DFT results

In experiments on CaSnO3 (Pnma), the shear modulus is 89.3 GPa (powder, ultrasonic interferometry). r2SCAN meta-GGA gives ilmenite-type calcium tin oxide a shear modulus G of 61 GPa and an elastic modulus of 160 GPa.